Calculated properties

Sc3TiO2N2 (space group P4/mmm, tetragonal) was studied in DFT-r2SCAN, where its mean atomic volume equals 11 Å³/atom. Within r2SCAN+rVV10, Si2TeO7 (space group R-3, rhombohedral) (spin-unpolarized) is found to have a mean atomic volume of 13 Å³/atom. When HgF2 (Fm-3m) is measured, the volume is 14.17 Å³/atom (diffraction). HgF2 (space group Fm-3m) was studied in DFT-r2SCAN, where its mean atomic volume equals 14 Å³/atom. In the lab, SeO2 (P42/mbc) shows a volume of 14.58 Å³/atom (139 K, diffraction). SeO2 (space group P42/mbc) was studied in DFT-r2SCAN, where its mean atomic volume equals 15 Å³/atom. CuMgMnPtSe4 (space group P-3m1, trigonal) was studied in r2SCAN+rVV10, where its mean atomic volume equals 19 Å³/atom. Heusler Pd2MnAl was studied in DFT-r2SCAN, where its mean atomic volume equals 15 Å³/atom. Zn3InSi (space group P3, trigonal) was studied in DFT-r2SCAN, where its mean atomic volume equals 18 Å³/atom. Within DFT-r2SCAN, NaTa2Se (space group P4/nmm, tetragonal) (spin-unpolarized) is found to have a mean atomic volume of 21 Å³/atom.